Compound; Symmetry; Functional; Remark; Result
La4InI5; C2/m; optB86b-vdW; the crystal is unstable; energy required to liberate iodine as a solid 1.89 eV per I atom
orthorhombic K3AsS4; Pnma, orthorhombic; r²SCAN+rVV10; -; formation energy from the elements -1.06 eV per atom
SmBi; Fm-3m; the Hubbard-I limit (on PBEsol, with multiplets scaled to measurement); -; "unoccupied 4f level position (E_F = 0) 1.20 eV; rare-earth valence (Hubbard-I) 3"
cubic TaIn3S4; I-43m, cubic; GGA-PBE; -; magnetic moment 0.00 μ_B/atom